| Compound | Space group | Theory | Result | measured |
|---|---|---|---|---|
| LN-type zinc metastannate | - | HSE06 hybrid DFT | frequency of the highest optical mode at Γ calculated with the HSE06 hybrid functional, neglecting LO–TO splitting 716 1/cm; HSE06 integrated intensity of the strongest infrared band 1379 km/mol per formula unit; ΣI_IR/V (all modes, HSE06) 62.18 km/mol per Å³; HSE06-calculated ratio of the strongest infrared line's strength to the summed strength of all lines 40 %; frequency ω of the mode with the highest IR intensity at the HSE06 level 413 1/cm | - |
| cinnabar-type mercuric oxide | - | HSE06+D3 | frequency of the highest optical mode at Γ calculated with the HSE06 hybrid functional, neglecting LO–TO splitting 629 1/cm; HSE06-calculated ratio of the strongest infrared line's strength to the summed strength of all lines 48 %; HSE06 integrated intensity of the strongest infrared band 374 km/mol per formula unit; ΣI_IR/V (all modes, HSE06) 24.10 km/mol per Å³; frequency ω of the mode with the highest IR intensity at the HSE06 level 601 1/cm | - |
| bismuth magnesium oxide BiMg2O4 | Fd-3m, cubic | HSE06 hybrid DFT | frequency of the highest optical mode at Γ calculated with the HSE06 hybrid functional, neglecting LO–TO splitting 636 1/cm; HSE06 integrated intensity of the strongest infrared band 2592 km/mol per formula unit; ΣI_IR/V (all modes, HSE06) 57.33 km/mol per Å³; HSE06-calculated ratio of the strongest infrared line's strength to the summed strength of all lines 53 % | - |
| silver zinc gallium selenide AgZn2GaSe4 | I-42m, tetragonal | HSE06 hybrid DFT | frequency of the highest optical mode at Γ calculated with the HSE06 hybrid functional, neglecting LO–TO splitting 250 1/cm; HSE06 integrated intensity of the strongest infrared band 506 km/mol per formula unit; ΣI_IR/V (all modes, HSE06) 7.21 km/mol per Å³; HSE06-calculated ratio of the strongest infrared line's strength to the summed strength of all lines 36 %; frequency ω of the mode with the highest IR intensity at the HSE06 level 202 1/cm | - |
| gallium aluminum antimonide GaAlSb2 | R3m, rhombohedral | HSE06 hybrid DFT | frequency of the highest optical mode at Γ calculated with the HSE06 hybrid functional, neglecting LO–TO splitting 324 1/cm; HSE06 Raman efficiency of the most intense line between 150 and 450 cm⁻¹ 3421.8 10⁻⁹ per cm and steradian; total Raman scattering efficiency in the 150–450 cm⁻¹ range (HSE06, LO modes excluded) 6962.3 10⁻⁹ per cm and steradian; integrated intensity of the strongest Raman peak between 150 and 450 cm⁻¹ relative to the whole spectrum (HSE06) 48 %; HSE06 frequency of the most intense Raman mode in the 150–450 cm⁻¹ range 218 1/cm | - |
| Li2CoO2F | P-3m1, trigonal | HSE06 hybrid DFT | frequency of the highest optical mode at Γ calculated with the HSE06 hybrid functional, neglecting LO–TO splitting 711 1/cm; HSE06 integrated intensity of the strongest infrared band 1389 km/mol per formula unit; ΣI_IR/V (all modes, HSE06) 63.42 km/mol per Å³; HSE06-calculated ratio of the strongest infrared line's strength to the summed strength of all lines 46 %; frequency ω of the mode with the highest IR intensity at the HSE06 level 563 1/cm | - |
| Y3CuO6 | P-1 | HSE06 hybrid DFT | frequency of the highest optical mode at Γ calculated with the HSE06 hybrid functional, neglecting LO–TO splitting 650 1/cm; HSE06 integrated intensity of the strongest infrared band 1578 km/mol per formula unit; ΣI_IR/V (all modes, HSE06) 60.17 km/mol per Å³; HSE06-calculated ratio of the strongest infrared line's strength to the summed strength of all lines 20 %; frequency ω of the mode with the highest IR intensity at the HSE06 level 338 1/cm | - |
| ilmenite-type zinc metatitanate | R-3, rhombohedral | HSE06 hybrid DFT | frequency of the highest optical mode at Γ calculated with the HSE06 hybrid functional, neglecting LO–TO splitting 719 1/cm; HSE06 integrated intensity of the strongest infrared band 1836 km/mol per formula unit; ΣI_IR/V (all modes, HSE06) 116.01 km/mol per Å³; HSE06-calculated ratio of the strongest infrared line's strength to the summed strength of all lines 31 %; frequency ω of the mode with the highest IR intensity at the HSE06 level 287 1/cm | - |
| orthorhombic lithium titanyl phosphate | - | HSE06 hybrid DFT | frequency of the highest optical mode at Γ calculated with the HSE06 hybrid functional, neglecting LO–TO splitting 1163 1/cm; HSE06 differential Raman cross section per unit volume of the most intense peak above 50 cm⁻¹ 564.8 10⁻⁹ per cm and steradian; HSE06 differential Raman cross section per unit volume summed over all non-LO lines above 50 cm⁻¹ 1152.8 10⁻⁹ per cm and steradian; fraction of the total integrated Raman intensity in the strongest peak (HSE06) 49 %; frequency of the highest-intensity Raman-active mode at the HSE06 level 761 1/cm | - |
| manganese orthotitanate | P4_322, tetragonal | HSE06 hybrid DFT | frequency of the highest optical mode at Γ calculated with the HSE06 hybrid functional, neglecting LO–TO splitting 698 1/cm; HSE06 integrated intensity of the strongest infrared band 1569 km/mol per formula unit; ΣI_IR/V (all modes, HSE06) 86.38 km/mol per Å³; HSE06-calculated ratio of the strongest infrared line's strength to the summed strength of all lines 22 %; frequency ω of the mode with the highest IR intensity at the HSE06 level 274 1/cm | - |
| PdGeF6 | R-3, rhombohedral | HSE06 hybrid DFT | frequency of the highest optical mode at Γ calculated with the HSE06 hybrid functional, neglecting LO–TO splitting 652 1/cm; HSE06 integrated intensity of the strongest infrared band 937 km/mol per formula unit; ΣI_IR/V (all modes, HSE06) 21.36 km/mol per Å³; HSE06-calculated ratio of the strongest infrared line's strength to the summed strength of all lines 41 %; frequency ω of the mode with the highest IR intensity at the HSE06 level 577 1/cm | - |
| ZnGaPS | R3m, rhombohedral | HSE06 hybrid DFT | frequency of the highest optical mode at Γ calculated with the HSE06 hybrid functional, neglecting LO–TO splitting 375 1/cm; HSE06 integrated intensity of the strongest infrared band 447 km/mol per formula unit; ΣI_IR/V (all modes, HSE06) 15.94 km/mol per Å³; HSE06-calculated ratio of the strongest infrared line's strength to the summed strength of all lines 35 % | - |
| magnesium iron chromium oxide MgFeCr4O8 | F-43m, cubic | HSE06 hybrid DFT | frequency of the highest optical mode at Γ calculated with the HSE06 hybrid functional, neglecting LO–TO splitting 695 1/cm; HSE06 integrated intensity of the strongest infrared band 6012 km/mol per formula unit; ΣI_IR/V (all modes, HSE06) 68.99 km/mol per Å³; HSE06-calculated ratio of the strongest infrared line's strength to the summed strength of all lines 60 %; frequency ω of the mode with the highest IR intensity at the HSE06 level 468 1/cm | - |
| lithium calcium silicate | I-42m, tetragonal | HSE06 hybrid DFT | frequency of the highest optical mode at Γ calculated with the HSE06 hybrid functional, neglecting LO–TO splitting 895 1/cm; HSE06 integrated intensity of the strongest infrared band 1509 km/mol per formula unit; ΣI_IR/V (all modes, HSE06) 58.65 km/mol per Å³; HSE06-calculated ratio of the strongest infrared line's strength to the summed strength of all lines 31 %; frequency ω of the mode with the highest IR intensity at the HSE06 level 895 1/cm | - |
| rubidium metaphosphate | Pnma, orthorhombic | HSE06+D3 | frequency of the highest optical mode at Γ calculated with the HSE06 hybrid functional, neglecting LO–TO splitting 1290 1/cm | - |
| gallium aluminum oxide GaAl7O12 | R-3, rhombohedral | HSE06 hybrid DFT | frequency of the highest optical mode at Γ calculated with the HSE06 hybrid functional, neglecting LO–TO splitting 806 1/cm; HSE06 integrated intensity of the strongest infrared band 4809 km/mol per formula unit; ΣI_IR/V (all modes, HSE06) 94.98 km/mol per Å³; HSE06-calculated ratio of the strongest infrared line's strength to the summed strength of all lines 29 %; frequency ω of the mode with the highest IR intensity at the HSE06 level 552 1/cm | - |
| wülfingite (zinc hydroxide) | - | HSE06+D3 | frequency of the highest optical mode at Γ calculated with the HSE06 hybrid functional, neglecting LO–TO splitting 3420 1/cm; HSE06-calculated ratio of the strongest infrared line's strength to the summed strength of all lines 28 %; HSE06 integrated intensity of the strongest infrared band 1223 km/mol per formula unit; ΣI_IR/V (all modes, HSE06) 85.75 km/mol per Å³; frequency ω of the mode with the highest IR intensity at the HSE06 level 3346 1/cm | - |
| AlVO4 | Cmcm | HSE06 hybrid DFT | frequency of the highest optical mode at Γ calculated with the HSE06 hybrid functional, neglecting LO–TO splitting 1025 1/cm; HSE06 integrated intensity of the strongest infrared band 1173 km/mol per formula unit; ΣI_IR/V (all modes, HSE06) 89.42 km/mol per Å³; HSE06-calculated ratio of the strongest infrared line's strength to the summed strength of all lines 20 % | - |
| CuGaGeS4 | I-4, tetragonal | HSE06 hybrid DFT | frequency of the highest optical mode at Γ calculated with the HSE06 hybrid functional, neglecting LO–TO splitting 394 1/cm; HSE06 integrated intensity of the strongest infrared band 665 km/mol per formula unit; ΣI_IR/V (all modes, HSE06) 12.88 km/mol per Å³; HSE06-calculated ratio of the strongest infrared line's strength to the summed strength of all lines 36 %; frequency ω of the mode with the highest IR intensity at the HSE06 level 348 1/cm | - |
| rock-salt gallium nitride | Fm-3m, cubic | HSE06 hybrid DFT | frequency of the highest optical mode at Γ calculated with the HSE06 hybrid functional, neglecting LO–TO splitting 257 1/cm; HSE06 integrated intensity of the strongest infrared band 3180 km/mol per formula unit; ΣI_IR/V (all modes, HSE06) 170.61 km/mol per Å³; HSE06-calculated ratio of the strongest infrared line's strength to the summed strength of all lines 100 %; frequency ω of the mode with the highest IR intensity at the HSE06 level 257 1/cm | GaN (F-43m): highest zone-centre phonon 552 cm⁻¹ |
| barium chromium oxide BaCr2O4 | Pmmn, orthorhombic | HSE06 hybrid DFT | frequency of the highest optical mode at Γ calculated with the HSE06 hybrid functional, neglecting LO–TO splitting 668 1/cm; HSE06 differential Raman cross section per unit volume of the most intense peak above 50 cm⁻¹ 19.4 10⁻⁹ per cm and steradian; HSE06 differential Raman cross section per unit volume summed over all non-LO lines above 50 cm⁻¹ 98.9 10⁻⁹ per cm and steradian; fraction of the total integrated Raman intensity in the strongest peak (HSE06) 20 %; frequency of the highest-intensity Raman-active mode at the HSE06 level 596 1/cm | - |